Calculated properties

Q: What does MACE-MPA-0 (machine-learned potential) give for Cu2HfZr (P4mm)?
A: The volume is 17.1 Å³ per atom.

Q: What does r²SCAN+SOC give for Al4Sb3As (R-3m)?
A: The volume is 22.1 Å³ per atom.

Task: estimate the GGA-PBEsol result for AuBiGe (P3m1).
Answer: volume 23.1 Å³ per atom

Task: estimate the r²SCAN+SOC result for TaNb5Mo4Rh2 (I4/mmm).
Answer: volume 16.5 Å³ per atom

Q: What does GGA-PBEsol give for BaCaCdTe3 (Cmcm)?
A: The volume is 33.1 Å³ per atom.

Task: estimate the r²SCAN result for ZrTiNbGa (Cmm2).
Answer: volume 18.1 Å³ per atom

Task: estimate the PET-OMat-S (machine-learned potential) result for NiV4 (C2/m) (-3% biaxial strain in the (001) plane).
Answer: volume 12.6 Å³ per atom

Q: What does r²SCAN+D3(BJ)-ATM give for GeMg4O8Si (F-43m)?
A: The volume is 9.6 Å³ per atom.

Task: estimate the BEEF-vdW result for B2 PtAl (Pm-3m).
Answer: volume 14.9 Å³ per atom

Task: estimate the BEEF-vdW result for Ga2In2S3Se (R3m).
Answer: volume 27.4 Å³ per atom

Q: What does PBEsol+D3(BJ) give for As2S2Se (R3m)?
A: The volume is 19.7 Å³ per atom.

In experiments on CdTe (F-43m), the volume is 34.01 Å³/atom (diffraction).
Q: What does BLYP give for cinnabar-type CdTe?
A: The volume is 33.9 Å³ per atom.